Calculated properties

compound  space group  case  theory  remark  theoretical bandgap [eV]  observed
orthorhombic lanthanum rhodate  -  -  r2SCAN+D3  -  0.86  band gap 1.35 eV
Pb7Bi4Se13  C2/m  -  GGA-PBE  -  0.62  band gap 0.23 eV (diffuse reflectance)
tetragonal bismuth oxychloride  -  on the r2SCAN+rVV10 structure  QSGW with the vertex  -  4.26  band gap 3.3 eV (layered tetragonal, powder, diffuse reflectance)
La$_4$FeSb$_2$S$_{10}$  Pbcm  on the r2SCAN structure  B3LYP  -  2.31  La4FeSb2S10 (phase not stated): optical gap 1.0 eV
Sb5O7I  P21/c  on the r2SCAN+rVV10 structure  G0W0 from PBE  -  4.00  optical gap 3.3 eV (2MC, single crystal, 298 K, optical absorption edge)
terbium iron garnet  Ia$\bar{3}$d  -  rev-vdW-DF2  4f levels left out  0.55  -
skutterudite iridium triantimonide  -  -  r2SCAN, corrected for spin-orbit coupling  -  0.37  -
full-Heusler Ru$_2$TiGe  -  -  r2SCAN+rVV10  -  0.06  -
Tl$_2$Hg$_3$Se$_4$  C2/c  on the r2SCAN+rVV10 structure  QSGW  -  2.09  optical gap 1.57 eV (at an unstated temperature)
CsSbSe$_2$  P2$_1$/c  on the r2SCAN+rVV10 structure  r2SCAN0  -  2.75  -
Ba$_2$V$_2$Te$_2$O$_{11}$  P2$_1$/m  -  optB88-vdW  -  3.19  -
cristobalite-type BPO4  I-4  -  PBE0  -  10.25  -